DFT results

TiS2 [P-3m1]
functional: GFN1-xTB (tight binding)
remark: doubtful: it relaxed to a cell whose proportions differ from the given one's by over 8%
volume: 17 Å^3/atom
lab value: volume = 19.14 Å³/atom (diffraction)